Simulation summary

fcc Co | SevenNet-l3i5 (machine-learned potential) | volume: 10.9 Å³ per atom; vs experimental value: volume = 11.17 Å³/atom (diffraction)
Ga4TeSe2S (space group P3m1), +1% [11-20] uniaxial strain | PBE+D3(BJ) | volume: 25.3 Å³ per atom
ZnCdAl (space group P4mm), -2% [110] uniaxial strain | PBE+D3(BJ) | volume: 18.1 Å³ per atom
zinc-blende SiGe (space group F-43m), (110) biaxial strain, ε = +2.4% | r2SCAN (remark: without LO-TO splitting) | highest zone-center phonon: 408 cm⁻¹; vs experimental value: Si0.5Ge0.5 (diamond-type random alloy, Fd-3m): highest zone-centre phonon = 490 cm⁻¹ (film, 300 K, Raman scattering)
cubic RbCdCl3 (space group Pm-3m), keeping the CsCdCl3 lattice | r2SCAN+rVV10 | theoretical smallest direct gap: 3.147 eV
HfGeO4 (space group Cmmm) | LDA (VWN) | electron effective mass: 0.32 electron masses
Mo2Se3Te (space group P3m1), +1.5% [0001] uniaxial strain | LDA | energy relative to the unstrained cell: 0.856 meV/atom | uniaxial stress, positive in tension: 0.844 GPa
Gd3Fe11B4 (space group P6/mmm) | PBE+U | largest spin moment on one atom: 7.060 μB
CdHgZnTe3 (space group Imm2) | PET-OMat-S (machine-learned potential) | volume: 34.1 Å³ per atom
zinc-blende GaAs (space group F-43m) | GW (G0W0 from PBE) | theoretical smallest direct gap: 0.600 eV; vs experimental value: band gap = 1.42 eV (cubic, direct)
Ba2SnTiO6 (space group P4mm), +1.5% shear strain between [001] and [100] | r2SCAN | theoretical smallest direct gap: 3.480 eV
SrSiAs (space group R3) | r2SCAN | density of states within about 0.4 eV of the Fermi level: 0.393 states/eV per atom